First-principles data

## ScGa2AlO6 in Cm, biaxially strained by +0.75% in the (100) plane
DFT (PBE) results
remark: doubtful
hole mass (harmonic mean over directions): 2.480 m_e

## Zr7P4O8 in P-1
DFT (PBE) results
remark: doubtful
hole mass (harmonic mean over directions): 1.118 m_e

## 4H-carborundum in P6_3mc
PBE+rVV10L results
hole mass (harmonic mean over directions): 0.620 m_e
expt.: hole mass 1 m_e (4H, 300 K)

## ZrSiC2 in R3m
LAK results
hole mass (harmonic mean over directions): 0.824 m_e

## wurtzite zinc monosulfide, +1.5% equibiaxial strain in (10-10), other strain components zero
SCAN results
hole mass (harmonic mean over directions): 0.506 m_e
energy relative to the unstrained cell: 4.264 meV/atom
mean in-plane stress, positive in tension: 2.742 GPa
expt.: unstrained ZnS (P63mc): hole mass 1.4 m_e (along c, top)

## Cs3RbLi2In2I12 in R3m
DFT (PBEsol) results
hole mass (harmonic mean over directions): 0.835 m_e

## Ge8SSe3Te4 in Pm, [010] axis strained uniaxially by +2.4%
DFT (LDA) results
hole mass (harmonic mean over directions): 0.325 m_e

## Zn2GaAl3O8 in Cm, biaxially strained by +0.8% in the (100) plane
SCAN results
remark: doubtful
hole mass (harmonic mean over directions): 1.551 m_e

## yttrium oxytelluride in I4/mmm, +2% equibiaxial strain in (001), other strain components zero
DFT (PBEsol) results
hole mass (harmonic mean over directions): 0.429 m_e
energy relative to the unstrained cell: 10.34 meV/atom
mean in-plane stress, positive in tension: 4.416 GPa

## Sr2NiMoO6 in I4/m
DFT (PBEsol) results
remark: doubtful
hole mass (harmonic mean over directions): 0.705 m_e

## CsRbCd2F6 in Fm-3m, +2% uniaxial strain along [111], other dimensions held
PW91 results
remark: doubtful
hole mass (harmonic mean over directions): 1.043 m_e

## Ge3Si3N8 in Pm, biaxially strained by +1.5% in the (001) plane
DFT (PBEsol) results
hole mass (harmonic mean over directions): 1.181 m_e
mean in-plane stress, positive in tension: 5.865 GPa

## BaPbTi2O6 in Amm2, biaxially strained by +0.75% in the (001) plane
DFT (PBEsol) results
remark: doubtful
hole mass (harmonic mean over directions): 1.394 m_e

## kochkarite (PbBi4Te7) in P-3m1, under uniaxial strain of +2.4% in the [11-20] direction, other dimensions fixed
PBE+D3(BJ) results
remark: doubtful: the gap is so narrow that the bands may be inverted
hole mass (harmonic mean over directions): 0.089 m_e

## Zn2SSe in P3m1, biaxially strained by -1.6% in the (0001) plane
LAK results
hole mass (harmonic mean over directions): 0.448 m_e

## scandium orthotantalate in Cmmm
DFT (PBEsol) results
hole mass (harmonic mean over directions): 2.112 m_e
shear modulus (Hill average): 95.18 GPa
Young's modulus (Hill average): 246.9 GPa
Poisson's ratio (Hill average): 0.297
longitudinal speed of sound in a polycrystal: 6.976 km/s

## aluminum orthotantalate in Pbcn, [010] axis strained uniaxially by -1%
DFT (PBE) results
hole mass (harmonic mean over directions): 1.480 m_e

## SnGe4STe4 in R3m
rev-vdW-DF2 results
remark: doubtful
hole mass (harmonic mean over directions): 0.187 m_e

## K2PbWF12 in Cmmm
DFT (LDA) results
remark: doubtful
hole mass (harmonic mean over directions): 4.201 m_e

## AgAuS in Cmcm, -0.75% biaxial strain in the (001) plane
DFT (PBEsol) results
hole mass (harmonic mean over directions): 0.121 m_e

## Sb3AsSe3 in R3m, [1-100] axis strained uniaxially by +1.2%
DFT (LDA) results
remark: doubtful
hole mass (harmonic mean over directions): 0.717 m_e

## In4AlAs5 in R3m, on the lattice of In4AlP5
DFT (PBEsol) results
hole mass (harmonic mean over directions): 0.089 m_e

## GeSi2N4 in Pm
DFT (PBEsol) results
hole mass (harmonic mean over directions): 1.110 m_e

## Al2SeS in R3m
PBEsol+D3(BJ) results
hole mass (harmonic mean over directions): 0.437 m_e
shear modulus (Hill average): 23.07 GPa
Young's modulus (Hill average): 57.62 GPa
elastic constant C11: 105.4 GPa
elastic constant C12: 27.80 GPa

## SnGe3Si2N8 in Pm
DFT (PBEsol) results
remark: doubtful
hole mass (harmonic mean over directions): 1.811 m_e

## K2CuAs in Cmcm, biaxially strained by -2.25% in the (001) plane
DFT (PBEsol) results
hole mass (harmonic mean over directions): 1.549 m_e

## YNbO4 in Cmmm
PBEsol+U results
hole mass (harmonic mean over directions): 2.325 m_e

## In2GeSnO7 in Cm
DFT (PBE) results
remark: doubtful
hole mass (harmonic mean over directions): 2.277 m_e

## SnGeSe2, isolated sheet, +2% in-plane biaxial strain
revTPSS results
hole mass (harmonic mean over directions): 0.196 m_e

## Sc5In2N7 in R-3m, +2.25% biaxial strain in the (0001) plane
DFT (LDA) results
hole mass (harmonic mean over directions): 0.552 m_e

## RuFe3C4 in R3, -2.25% biaxial strain in the (11-20) plane, other dimensions held
GLLB-SC results
remark: doubtful: the k-points may have missed a band edge, or a crossing of bands
hole mass (harmonic mean over directions): 2.642 m_e

## ScIn3O6 in R3, biaxially strained by -0.8% in the (0001) plane
LAK results
remark: doubtful
hole mass (harmonic mean over directions): 2.224 m_e